Calculated properties

columbite titanium dioxide, substitutional Bi on the Ti site (Bi$_\text{Ti}$), on 1 of 8 sublattice sites | r2SCAN | calculated largest energy gap near the Fermi level 1.320 eV | calculated energy gap between occupied and unoccupied states 0.000 eV; vs lab value: TiO2 (Pbcn): optical gap 3.18 eV (nanostructure, roughly, taken as an indirect gap, at an unstated temperature, by EELS and diffuse reflectance, on a nanocrystalline powder)
orthorhombic HfZrSnGeO$_8$ (Pmmm, #47) | PBEsol | E$_f$ -2.61 eV/atom